DFT results

Calculations on triclinic TeSe3O (#1) (+2% (010) biaxial strain) with GGA-PBEsol (remark: without LO-TO splitting) yield a highest optical phonon frequency at Γ of 561 cm^-1.

With rVV10, we obtain for Hf2VS3Te3 (P3m1) a ρ of 6.449 g cm⁻³, a mean nearest-neighbor separation of 2.668 angstrom, a cell length a of 3.729 angstrom, a lattice parameter c of 18.96 angstrom and a mean distance between the vanadium site and the 3 closest atoms of 2.396 angstrom.

With BLYP+D3(BJ), we obtain for orthorhombic CaO4Br2 (#68) (using the SrO4Br2 cell parameters) (remark: without LO-TO splitting) a highest optical phonon frequency at Γ of 669 cm^-1.

Calculations on hexagonal close-packed Ti (uniaxially strained by +0.5% along [11-20]) with r²SCAN yield an atomic volume of 17 Å^3/atom. In the lab, unstrained Ti (P63/mmc) shows a volume of 17.64 Å³/atom (diffraction).

With r2SCAN+rVV10, we obtain for rhombohedral CdB2PbO6 (#148) an atomic volume of 11 Å^3/atom.

With r²SCAN, we obtain for tetragonal ordered MnIn0.5Ga0.5 (#123) (using the Ti2InGa cell parameters) (remark: without LO-TO splitting) a highest optical phonon frequency at Γ of 188 cm^-1.

Calculations on tetragonal Mg2Cd3ZnSe6 (#115) with HSE yield a calculated E_g (direct) of 2.218 eV.

Calculations on Y3AgZn2 (P4/mmm) with GGA-PBEsol (remark: without LO-TO splitting) yield a highest optical phonon frequency at Γ of 151 cm^-1.

Calculations on trigonal RbNaHgF6 (#149) with GGA-PBEsol (remark: without LO-TO splitting) yield a highest optical phonon frequency at Γ of 444 cm^-1.

With Stillinger-Weber (force field), we obtain for rhombohedral ordered HgSe0.4Te0.6 (#160) (uniaxially strained by +1.5% along [1-100]) an E_strain of 0.971 meV atom⁻¹ and a stress along the uniaxial loading direction (positive for tension) of 0.666 GPa.

With HSE, we obtain for tetragonal ordered Hf0.5Zr0.5SiO4 (#82) (+2.4% biaxial strain in (001), no Poisson relaxation) a calculated E_g (direct) of 6.021 eV.

Calculations on rhombohedral MnFe2Co (#166) with rev-vdW-DF2 yield a magnetic moment per atom of 2.3 Bohr magnetons per atom.